Computed values

1. tetragonal Fe₄Pd₃Ni (space group I4/mmm), -1.6% isotropic strain within the (001) plane: PBEsol+DMFT theoretical energy gap 0.0 eV
2. orthorhombic Ag₃Pd₃InSb (space group Imm2), biaxially strained by +2.4% in the (010) plane, cell otherwise fixed: DFT (PBEsol) theoretical energy gap 0.0 eV
3. rhombohedral Ga₃AsTe₃ (space group R3m): HSEsol theoretical energy gap 0.0 eV
4. rhombohedral Ag₂SnCl₆ (space group R3̄), -3% isotropic strain within the (0001) plane: rev-vdW-DF2 theoretical energy gap 1.6 eV
5. cubic MgTiNi₄ (space group F4̄3m), fixed MgZrNi₄ cell: revTPSS theoretical energy gap 0.0 eV
6. monoclinic RuInO₄ (space group P2₁/c), +3% isotropic strain within the (001) plane: DFT (PBEsol) theoretical energy gap 0.0 eV
7. rhombohedral Zr₂OsCo (space group R3̄m), biaxially strained by +3% in the (110) plane, cell otherwise fixed: DFT (PBEsol) (remark: not the ground state) theoretical energy gap 0.0 eV
8. tetragonal LaNiRuIn₂ (space group P4/nmm): r2SCAN meta-GGA theoretical energy gap 0.0 eV
9. rutile NiF2 (space group P42/mnm): DFT (PBEsol) (remark: doubtful) theoretical energy gap 1.1 eV [expt.: band gap = 9.0 eV]
10. rhombohedral Al₂CS (space group R3̄m): DFT-LDA theoretical energy gap 0.0 eV
11. triclinic KSeO₄ (space group P1̄), +0.75% [100] uniaxial strain: DSH (remark: doubtful: the step to a band edge, which was taken from another method's bands, may not hold here) theoretical energy gap 9.0 eV
12. Rb2TeSeS4 (space group P1), -1.2% uniaxial strain along [001]: HSE06 hybrid DFT theoretical energy gap 2.1 eV
13. TaTe2 (space group Pa-3): rVV10 theoretical energy gap 0.0 eV [expt.: TaTe2 (C2/m): band gap = 0 eV (metallic, no gap)]
14. orthorhombic Lu₂SeO₅ (space group Aem2): HSE06+D3(BJ) theoretical energy gap 4.6 eV
15. tetragonal Y₃Ru₂In (space group P4/mmm), -1% [100] uniaxial strain: HSEsol theoretical energy gap 0.0 eV
16. tetragonal SiTe₂ (space group I4/mcm): HSE06 hybrid DFT theoretical energy gap 0.0 eV
17. orthorhombic SrRuS₃ (space group Pnma): HSE06 hybrid DFT theoretical energy gap 0.0 eV
18. trigonal PtTiNb₂S₈ (space group P3m1), P = 4.5 GPa: r2SCAN+D3(BJ) theoretical energy gap 0.0 eV
19. trigonal ordered HgSe₀.₃₇₅Te₀.₆₂₅ (space group P3m1): revPBE0 (remark: doubtful: the run may have ended in a false, metastable or unconverged electronic or spin state) theoretical energy gap 0.4 eV
20. rhombohedral CoNiGe₂Si₂ (space group R3m): vdW-DF2 theoretical energy gap 0.0 eV
21. orthorhombic PF₃ (space group Ama2), +0.75% isotropic strain within the (100) plane: HSE06+D3 theoretical energy gap 7.3 eV
22. SnSiC4P8 (space group P-43m): HSE06 hybrid DFT theoretical energy gap 0.0 eV
23. Ga2Mg5Bi (space group I4/mmm), +0.8% biaxial strain in the (001) plane: HSE06 hybrid DFT theoretical energy gap 0.0 eV
24. Ti2Ir2SiGe (space group P21/m), at 8 GPa: DFT (PBEsol) theoretical energy gap 0.0 eV